Computed values

DD-RSH-CAM predicts that fergusonite lutetium orthotantalate (C2/c) has a calculated band gap of 6.9 eV.
r2SCAN+D3(BJ)-ATM predicts that CaCd2GeSi (I4mm) has a calculated band gap of 0.0 eV.
DFT (LDA) predicts that Sr4SbBr5 (C2/m) has a calculated band gap of 1.3 eV.
HSEsol gives HfS (hafnium monosulfide) (P6_3/mmc) (lattice parameters set to TiS values) a calculated band gap of 0.0 eV.
DFT-HSE06 gives rock salt titanium(IV) carbide (+0.75% uniaxial strain parallel to [001]) a calculated band gap of 0.0 eV.
r2SCAN0 predicts that GaAl3B2P6 (P3m1) (lattice parameters set to GaAl3B2As6 values) has a calculated band gap of 2.3 eV.
HSE06+D3(BJ) predicts that Ta2Se (P4/nmm) (-1.6% uniaxial strain parallel to [110]) has a calculated band gap of 0.0 eV. When unstrained Ta2Se (P4/nmm) is measured, the band gap is 0 eV (a metal, no gap).
r2SCAN+SOC predicts that LaPt2Ge2 (I4/mmm) has a calculated band gap of 0.0 eV. In experiments on LaPt2Ge2 (P21/c), the band gap is 0 eV (a metal, no gap).
MN12-SX gives RbAgH2Cl4 (I222) (lattice parameters set to RbAgH2Br4 values) a calculated band gap of 4.1 eV.
DFT-HSE06 gives InY2Ag (P4/mmm) a calculated band gap of 0.0 eV.
HSE06+D3(BJ) gives In3Te4 (R-3m) (-1.5% uniaxial strain along [1-100]) a calculated band gap of 0.0 eV.
MS2 predicts that Ba2AgCuBi2 (P-6m2) has a calculated band gap of 0.0 eV.
HISS gives In3AlN3As (P3m1) a calculated band gap of 0.0 eV.
HSE06+D3(BJ) predicts that GeBiSe3 (R-3) has a calculated band gap of 0.7 eV.
GW (G₀W₀@r2SCAN) predicts that SrGeSeO6 (P312) has a calculated band gap of 5.6 eV.
DFT-HSE06 predicts that La2CoNiO6 (R-3) (shear strain of +2.4% between the [11-20] and [1-100] directions) has a calculated band gap of 1.1 eV.
DFT-PBEsol gives Zr2TiAg (P4/mmm) a calculated band gap of 0.0 eV.
HSE06+D3(BJ) gives As2Se3 (C2/m) a calculated band gap of 1.0 eV. When As2Se3 (amorphous) is measured, the optical gap is 1.75 eV (approximate).
DFT-HSE06 predicts that Li2MgSiSe3S (P1) (lattice parameters set to Li2MgGeSe3S values) has a calculated band gap of 4.0 eV.
SCAN0 predicts that HgZn3S2Te2 (R3m) has a calculated band gap of 0.9 eV.
DFT-HSE06 predicts that Be4CdZn3S8 (P3m1) has a calculated band gap of 3.3 eV.
HSEsol gives Ta3Nb4 (I4/mmm) (+1.5% biaxial strain in the (110) plane) a calculated band gap of 0.0 eV.
DFT-HSE06 gives Li2Ta2SeS3 (P3m1) (+1.5% [1-100] uniaxial strain, lateral dimensions fixed) a calculated band gap of 1.1 eV.
DFT-HSE06 gives Sc4PdHg (P4/mmm) a calculated band gap of 0.0 eV.